DFT results

Task: estimate the r²SCAN result for spinel cadmium indium selenide.
Answer: formation enthalpy -0.72 eV/atom

Q: What does r2SCAN+rVV10 give for CrInO3 (R3c)?
A: The maximum local moment m_max is 2.41 μB, the magnetization is 0.00 T and the energetic preference for ferromagnetism over the lowest-lying alternative ordering is -2 meV per magnetic atom.
When CrInO3 (Pnma) is measured, the ordered moment is 2.5 μB (for Cr, 1.5 K, neutron powder diffraction).

Task: estimate the r2SCAN+rVV10 result for the (105) surface of LiSc2O3 (Immm).
Answer: work function Φ 2.16 eV

Task: estimate the r²SCAN result for the NiLiSb2 (10-11) surface (P-3m1) (no spin).
Answer: surface energy γ 0.70 J/m2

Task: estimate the r2SCAN+rVV10 result for MnBaSbF (P4/nmm).
Answer: incompressibility 48 GPa

Q: What does r2SCAN+rVV10 give for the In2Ba4Te2Se5 (100) surface (P4/mbm)?
A: The surface energy γ is 0.53 J/m2.

Q: What does r²SCAN give for a neutral Mg-site vacancy in Au3Mg4Ge (P4/mmm) (Mg-rich)?
A: The formation energy E_f is 1.08 eV.

Task: estimate the r2SCAN, against HSE06's band edges result for a Pd interstitial in Sn3BaO4 (P-62c).
Answer: E_C − E_D 1.94 eV, acceptor ionization energy 2.24 eV and energy separation between the deepest defect level and the nearest band edge 0.62 eV

Task: estimate the r²SCAN result for TaLa2N3 (C2/c).
Answer: γ (most stable face and termination, N-rich limit) 0.75 J/m2 and WF of the most easily formed facet in its most stable termination at the nitrogen-rich chemical potential limit 2.37 eV

Task: estimate the RPBE result for the (100) surface plane of coloradoite (mercury(II) telluride) (remark: relaxed again to a volume 11% larger than its try's).
Answer: COOH adsorption energy (RPBE) 1.00 eV, HCOO adsorption energy (RPBE) 0.82 eV and DFT-RPBE adsorption energy of COOH relative to that of HCOO 0.176 eV

Task: estimate the r²SCAN result for aluminium tungstate (Al2W3O12) (Pbcn).
Answer: incompressibility 54 GPa

Task: estimate the r2SCAN+U, scaled to measurement result for GaMg2PN4 (Pmn21).
Answer: Mn²⁺ luminescence energy from r2SCAN+U 1.89 eV

Q: What does r²SCAN give for Ce2PdGa7 (P4mm)?
A: The formation enthalpy is -0.66 eV/atom.

Task: estimate the r2SCAN+rVV10 result for α-SnS (Pnma).
Answer: V/N 24.6 Å^3/atom
Measurements on it find a volume of 24.31 Å³/atom (diffraction).

Task: estimate the r²SCAN result for NaAlP2S6 (Fdd2).
Answer: incompressibility 23 GPa

Task: estimate the r2SCAN+rVV10 result for the (10-10) surface of NiAs-type ZrTe (P63/mmc).
Answer: surface energy γ 1.05 J/m2